Calculated properties

Calculations on YHSe (P-6m2) with r2SCAN yield a formation energy of -1.66 eV/atom.

Calculations on orthorhombic GeS2 (Fdd2) with r2SCAN+rVV10 yield a formation energy of -0.39 eV/atom. Experiment gives GeS2 (phase not stated) a formation enthalpy of -125.4 kJ/mol (298 K).

Calculations on MgRuB₂ (Pnma) with r2SCAN yield a formation energy of -0.23 eV/atom.

With r2SCAN, we obtain for K₂TeSe₂ (Pmmn) a formation energy of -0.96 eV/atom.

With r2SCAN, we obtain for K2Ca3Si3O10 (P-1) a formation energy of -3.07 eV/atom.

With r2SCAN, we obtain for thortveitite-type cadmium pyroarsenate (C2/m) a formation energy of -1.42 eV/atom.

Calculations on KMg₂Zn₂As₃ (P4̄m2) with r2SCAN yield a formation energy of -0.60 eV/atom.

Calculations on demicheleite-(I) (bismuth sulfoiodide) (Pnma) with rev-vdW-DF2 yield a formation energy of -0.41 eV/atom. When it is measured, the formation enthalpy is -121.7 kJ/mol (powder, 298 K, EMF of concentration cells).

Calculations on Ti₂VAu (P4₂/mmc) with r2SCAN+rVV10 yield a formation energy of -0.32 eV/atom.

With r2SCAN, we obtain for ZrPtAl (Pnma) a formation energy of -1.13 eV/atom.

Calculations on SrBiTe2Br (P3m1) with HSE06+D3 yield a formation energy of -1.18 eV/atom.

With r2SCAN+rVV10, we obtain for Rb₃InGaP₃ (P6̄) a formation energy of -0.46 eV/atom.